ScTaO4 (space group P-4m2) | HSEsol | calculated lowest direct band-gap energy E_dir: 4.214 eV
fcc Ag | GFN1-xTB (tight binding) | bulk modulus K: 113 GPa; vs lab value: bulk modulus = 100 GPa (approximate value)
AlFeBi₂O₆ (space group R3̄) | DFT-PBEsol (remark: doubtful) | average electron effective mass: 3.66 mₑ
HFeO2 (space group Pmn21), +0.8% biaxial strain in the (001) plane | DFT-PBEsol | mean density of states in a window of roughly ±0.2 eV centred on E_F: 0.471 states/eV per atom | degree of spin polarisation around E_F: -99.57 % | largest atomic spin magnetic moment: 0.914 μB | E_strain: 0.954 meV per atom | average in-plane stress (tensile positive): 3.030 GPa; vs lab value: HFeO2 (Pnma): ordered moment = 3.64 μB (for Fe, at 65 K, by neutron diffraction, on a powder)
HfSSe (space group P3m1) | rev-vdW-DF2 | hole eff. mass (directional harmonic avg.): 0.286 mₑ | Hill shear modulus: 25.80 GPa | E_VRH: 62.61 GPa | elastic stiffness c11: 130.3 GPa | elastic stiffness c12: 25.52 GPa
BiFeNb (space group F4̄3m), same cell size and shape as NbFeSb | DFT-r2SCAN | Hill shear modulus: 77.42 GPa | E_VRH: 206.9 GPa | elastic stiffness c11: 377.3 GPa | elastic stiffness c12: 127.3 GPa | elastic stiffness c44: 55.61 GPa
B1 RbF | PBE+SOC | V/N: 23.4 A^3/atom; vs lab value: volume = 22.43 Å³/atom (diffraction)
ScInGa2O6 (space group P3m1), at 6 GPa | DFT-PBE | calculated VBM–CBM gap: 2.24 eV
Pb2SnTiO6 (space group P4mm) | WC | V/N: 13.1 A^3/atom
Ge₂BiSbTe₅ (space group Cm) | DFT-r2SCAN | lattice parameter a: 13.68 Å | b lattice parameter: 6.129 Å | unit-cell parameter c: 9.642 Å | D_calc: 6.273 g/cc | average nearest-neighbor distance: 2.818 Å | ∠(a, c) of the conventional cell: 133.1 °
Ca₃NCl₃ (space group Pm3̄m), P = 1 GPa | HSE06@PBE | calculated lowest direct band-gap energy E_dir: 2.744 eV
CdSnCs₂Cl₆ (space group P4/mmm) | DFT-PBEsol (remark: without LO-TO splitting) | highest optical phonon frequency at Γ: 247 cm^-1